DFT results

r²SCAN predicts that BaMnPdAs2 (space group P4/mmm) has a crystal density of 6.46 g/cc, an energy relative to competing phases of 29 meV per atom, a cohesive energy of 3.91 eV per atom and a Fermi-level density of states of 0.32 per eV per atom. HSE predicts that La2ZnTiO6 (space group R-3) has a cell volume per atom of 12.2 Å3/atom. Measurements on La2ZnTiO6 (P21/c) find a volume of 12.33 Å³/atom (diffraction). GGA-PBE predicts that Eu4H2O3 (space group P-3m1) has a cell volume per atom of 15.4 Å3/atom. r²SCAN gives Ca2CdWO6 (space group P21/c) a crystal density of 6.21 g/cc, an energy relative to competing phases of 9 meV per atom and a cohesive energy of 5.66 eV per atom.